Compound	Symmetry	System	observed	Method	Remark	Cell volume per atom [A^3/atom]
FeIr3Sn4	R3	+1.6% biaxial strain in the (0001) plane	-	MACE-MPA-0 (machine-learned potential)	not the ground state	17.5
HfSi	#63	-	HfSi (Pnma): volume = 16.97 Å³/atom (diffraction)	MACE-MPA-0 (machine-learned potential)	doubtful: it relaxed to a cell whose proportions differ from the given one's by over 8%	19.4
HfZrO4	R-3m	at 6 GPa	-	MACE-MPA-0 (machine-learned potential)	-	10.9
W<sub>2</sub>Ni	#225	-	-	DFT (PBEsol)	-	15.5
BaSnO2S	P4/mmm	at 3 GPa	-	DFT (PBEsol)	-	17.2
CO<sub>2</sub>	#15	-	CO2 (Pa-3): volume = 14.82 Å³/atom (150 K, diffraction)	CHGNet 0.3.0+D3(BJ) (machine-learned potential)	-	7.9
BeO	F-43m	-	BeO (P63mc): volume = 6.90 Å³/atom (diffraction)	DFT (PBE)	-	7.0
TiO<sub>2</sub> (anatase)	-	-0.75% uniaxial strain along [001]	unstrained TiO2 (I41/amd): volume = 11.36 Å³/atom (diffraction)	PET-OMat-S (machine-learned potential)	-	11.7
Ti<sub>2</sub>CaPbO<sub>6</sub>	#123	at 8 GPa	-	r2SCAN meta-GGA	-	11.4
Zr3VO8	Pm-3m	at 8 GPa	-	DFT (PBEsol)	-	10.0
NiAs	#194	started as wurtzite	NiAs (Cmc21): volume = 14.27 Å³/atom (diffraction)	PET-OMat-S (machine-learned potential)	-	17.2
Ta	Im-3m	-	volume = 18.06 Å³/atom (diffraction)	PET-OMat-S (machine-learned potential)	-	18.2